InGa2Si in Pmmm / GGA-PBEsol / E_form 0.14 eV per atom
Mn3Fe2 in P4/mmm / PET-OMat-S (machine-learned potential) / E_form 0.07 eV per atom
ordered Sr0.5Ca0.5Br in R-3m / LDA / E_form -1.72 eV per atom
ordered Cs0.5Na0.5AgTe in P-3m1 / r2SCAN+D3(BJ) / E_form -0.71 eV per atom
KZrPO5 in C2/c / r²SCAN / E_form -2.93 eV per atom
AgCuSi in F-43m / r²SCAN / E_form 0.24 eV per atom
Na2CdTiO4 in I-4 / MS-PBEl / E_form -2.04 eV per atom
LuSc2InGaN5 in Imm2 / SevenNet-0+D3(BJ) (machine-learned potential) / E_form -1.26 eV per atom
CdBiP in I2_12_12_1 / PET-OMAD-S (machine-learned potential) / E_form 0.08 eV per atom
Ta7Ir in Pm-3 / PET-MAD-S 1.6 (machine-learned potential) / E_form -0.24 eV per atom
ordered Ba0.5Sr0.5PbBr4 in P-1 / r2SCAN+rVV10 / E_form -1.91 eV per atom
Cs2CaS2 in Ibam / revTPSS (remark: doubtful: it includes the strain energy of another functional's geometry) / E_form -1.51 eV per atom
HfSiC2 in R3m / SCAN+rVV10 / E_form -0.15 eV per atom
ZrTaSi2 in P2_1/m / r2SCAN+SOC / E_form -0.69 eV per atom
ordered CsLiCdTe1.5Se0.5 in C2 / r2SCAN-L / E_form -1.07 eV per atom
Ti4CoPd in Cmmm / LDA (remark: doubtful: it includes the strain energy of another functional's geometry) / E_form -0.36 eV per atom
Sn2Sc2S5 in P-3m1 / r²SCAN (remark: doubtful: it includes the strain energy of another functional's geometry) / E_form -1.33 eV per atom
Nb5Pt in C2/m / LDA (remark: doubtful: it includes the strain energy of another functional's geometry) / E_form -0.23 eV per atom
InB4Sb5 in Imm2 / HSE (remark: doubtful: it includes the strain energy of another functional's geometry) / E_form 0.36 eV per atom
SrTa2O6 in P4/mmm / GGA-PBEsol / E_form -3.10 eV per atom
Sn4SiGe5 in Imm2 / GGA-PBEsol / E_form 0.07 eV per atom
PbTiO3 in P2_1/m / GGA-PBEsol / E_form -2.36 eV per atom [observed: PbTiO3 (P4mm): formation enthalpy = -1191 kJ/mol (single crystal, 298 K, Knudsen effusion mass spectrometry with DSC heat capacities)]
ordered Cd0.6Mg0.4Te in R3m / WC / E_form -0.52 eV per atom
ordered In0.25Ga0.625Al0.125P in P3m1 / GGA-PBEsol / E_form -0.35 eV per atom